Simulation summary

- La2TiBiO6 in R3: GGA-PBE cell volume per atom 16 Å^3/atom
- HfSiO4 in P2: DFT-LDA (remark: doubtful: it includes the strain energy of another functional's geometry) enthalpy of formation -3.2 eV atom⁻¹ [experiment: HfSiO4 (hafnon (zircon structure), I41/amd): formation enthalpy = -2050.6 kJ/mol (298 K, drop solution calorimetry)]
- ZnMnS2 in R3m: SevenNet-0 (machine-learned potential) (remark: not the ground state) lowest zone-center optical phonon frequency (negative if imaginary) 71.88 cm⁻¹
- Au2CuSn3 in P6_3/mmc, -2.25% biaxial strain in the (0001) plane: r2SCAN meta-GGA near-Fermi-level density of states (DOS, window half-width ≈ 0.4 eV) 0.326 states/eV per atom, E_strain 11.78 meV per atom, average in-plane normal stress (+ tensile, − compressive) -3.755 GPa
- CdTe in P6_422: PBE+D3 cell volume per atom 31 Å^3/atom [experiment: CdTe (F-43m): volume = 34.01 Å³/atom (diffraction)]
- La2MgIn9 in P-3m1: r2SCAN meta-GGA lattice constant a 6.637 Å, lattice parameter c 8.292 Å, ρ_calc 7.010 g cm⁻³, mean nearest-neighbor separation 3.272 Å, shortest La–neighbor distance in the first coordination shell 3.324 Å, d_max from La to its first coordination shell 3.420 Å
- InSbSeTe2, atomically thin sheet: HSE06@PBE (remark: doubtful: the step to a band edge, which was taken from another method's bands, may not hold here) EA 4.8 eV
- Tl2FeO2 in Ibam: PBE+U net magnetization 0.0 Bohr magnetons per atom